First-principles data

crystal; symmetry; case; lab value; functional; result
CBrN; No. 160; -; -; HSE06+D3; "calculated Eg (direct) 6.975 eV; isotropic shear modulus μ (Hill approximation) 4.32 GPa; Hill Young's modulus EH 11.01 GPa; single-crystal elastic constant C11 8.98 GPa; single-crystal elastic constant C12 3.12 GPa; single-crystal elastic constant C13 0.78 GPa"
Ba2FeCu3Ga10; Cm; at 2.5 GPa; -; r2SCAN+rVV10+SOC; density of electronic states g(E) within roughly 0.4 eV on either side of the Fermi level 0.352 states/eV per atom
Ga2TeSe; No. 164; -; GaTe0.5Se0.5 (alloy, monoclinic, C2/m): band gap = 1.8 eV (nanostructure, photoluminescence); BEEF-vdW; calculated electronic band gap 0.6 eV
Fe7Co; I4/mmm; -; -; DFT (PBEsol); "single-crystal elastic constant C44 122.2 GPa; νH 0.290; speed of sound (longitudinal, polycrystalline) 6.300 km s⁻¹; transverse acoustic velocity vT in polycrystalline form 3.425 km s⁻¹; Debye temperature from elastic constants 512.5 K"